According to HSE06, orthorhombic perovskite CaVO₃ has a largest atomic moment of 0.75 μB, a magnetisation of 0.00 T and a lead of parallel spins over the best other order of -6 meV per magnetic atom.
At the r2SCAN level, LaCoGe₂ (space group #63) shows a largest atomic moment of 1.04 μB, a magnetisation of 0.00 T, a size of the spin polarisation at Fermi level of 0.00 % and a lead of parallel spins over the best other order of -33 meV per magnetic atom.
At the r2SCAN level, Sr8MgMn3Ge8O4S24 (space group I-4) (remark: the magnetic order is undecided) shows a largest atomic moment of 4.19 μB, a magnetisation of 0.05 T and a lead of parallel spins over the best other order of -8 meV per magnetic atom.
At the r2SCAN+rVV10 level, HfVGa (space group #74) shows a largest atomic moment of 1.56 μB, a magnetisation of 0.06 T, a size of the spin polarisation at Fermi level of 7 % and a lead of parallel spins over the best other order of -71 meV per magnetic atom.
At the r2SCAN+U level, MgFe₂Sb₂O₉ (space group #62) shows a largest atomic moment of 4.04 μB, a magnetisation of 0.00 T and a lead of parallel spins over the best other order of -81 meV per magnetic atom.
At the r2SCAN level, Sr₄BiO₆ (space group #167) (remark: the magnetic order is undecided) shows a largest atomic moment of 0.13 μB and a magnetisation of 0.06 T.
According to HSE06, BiTi₇Si₈O₂₈ (space group #5) (remark: the magnetic order is undecided) has a largest atomic moment of 0.74 μB, a magnetisation of 0.02 T and a lead of parallel spins over the best other order of -9 meV per magnetic atom.
At the r2SCAN+U+rVV10 level, KGdCuO₃ (space group #12) shows a largest atomic moment of 6.86 μB, a magnetisation of 0.00 T and a lead of parallel spins over the best other order of -81 meV per magnetic atom.
At the r2SCAN level, CoRu₅Al₆ (space group #65) shows a largest atomic moment of 0.64 μB, a magnetisation of 0.00 T, a size of the spin polarisation at Fermi level of 0.00 % and a lead of parallel spins over the best other order of -6 meV per magnetic atom.
At the r2SCAN+rVV10 level, CeB₄ (cerium tetraboride) (space group #127) shows a largest atomic moment of 0.15 μB, a magnetisation of 0.04 T and a size of the spin polarisation at Fermi level of 20 %.
At the r2SCAN level, Nb3Cr3N (space group Fd-3m) shows a largest atomic moment of 1.08 μB, a magnetisation of 0.08 T and a size of the spin polarisation at Fermi level of 42 %.
According to r2SCAN, La₃SiN (space group #62) has a largest atomic moment of 0.07 μB, a magnetisation of 0.06 T and a size of the spin polarisation at Fermi level of 6 %.
At the r2SCAN level, Fe3GeTe2 (space group P63/mmc) (remark: the magnetic order is undecided) shows a largest atomic moment of 2.80 μB, a magnetisation of 0.68 T, a size of the spin polarisation at Fermi level of 28 % and a lead of parallel spins over the best other order of 4 meV per magnetic atom. In the lab, it shows an ordered moment of 1.625 μB (for Fe, saturation moment per Fe at 0 K) and a saturation moment per atom of 0.7391 μB (2 K, vibrating-sample magnetometry).
According to HSEsol, Pb₇BiAl₁₆Te₃₂ (space group #97) (remark: the magnetic order is undecided) has a largest atomic moment of 0.38 μB and a magnetisation of 0.01 T.
According to r2SCAN, Ti₃Co₅B₂ (space group #127) has a largest atomic moment of 0.97 μB, a magnetisation of 0.00 T, a size of the spin polarisation at Fermi level of 0.00 % and a lead of parallel spins over the best other order of -8 meV per magnetic atom.
At the PBEsol level, CrTa11N12 (space group R32) (remark: the magnetic order is undecided) shows a largest atomic moment of 0.14 μB, a magnetisation of 0.01 T, a size of the spin polarisation at Fermi level of 21 % and a lead of parallel spins over the best other order of 0.0 meV per magnetic atom.
According to r2SCAN+U, perovskite calcium manganese oxide (space group #62) has a largest atomic moment of 2.53 μB, a magnetisation of 0.00 T and a lead of parallel spins over the best other order of -20 meV per magnetic atom. In experiments on it, the ordered moment is 2.75 μB (orthorhombic perovskite, for Mn).
At the r2SCAN level, Ca₂NiC (space group #187) shows a largest atomic moment of 0.11 μB, a magnetisation of 0.04 T, a size of the spin polarisation at Fermi level of 32 % and a lead of parallel spins over the best other order of 8.2 meV per magnetic atom.
At the r2SCAN+rVV10 level, 3R-niobium(IV) sulfide shows a largest atomic moment of 0.43 μB, a magnetisation of 0.00 T and a lead of parallel spins over the best other order of -9 meV per magnetic atom.
At the r2SCAN+rVV10 level, Cr₃C₂ (trichromium dicarbide) (space group #63) shows a largest atomic moment of 1.12 μB, a magnetisation of 0.00 T, a size of the spin polarisation at Fermi level of 0.00 % and a lead of parallel spins over the best other order of -54 meV per magnetic atom.
At the r2SCAN+U level, 2H-barium manganese trioxide (space group #194) shows a largest atomic moment of 2.54 μB, a magnetisation of 0.00 T and a lead of parallel spins over the best other order of -106 meV per magnetic atom. When it is measured, the ordered moment is 1.31 μB (for Mn, 1.7 K, neutron powder diffraction).
At the r2SCAN+U level, GeV₂O₆ (space group #2) (remark: the magnetic order is undecided) shows a largest atomic moment of 0.81 μB, a magnetisation of 0.25 T and a lead of parallel spins over the best other order of 0.0 meV per magnetic atom.
According to r2SCAN, MgFeGaO₄ (space group #91) has a largest atomic moment of 3.92 μB, a magnetisation of 0.00 T and a lead of parallel spins over the best other order of -14 meV per magnetic atom.
According to r2SCAN, Sr4Sn11MoO16 (space group P1) has a largest atomic moment of 1.69 μB and a magnetisation of 0.08 T.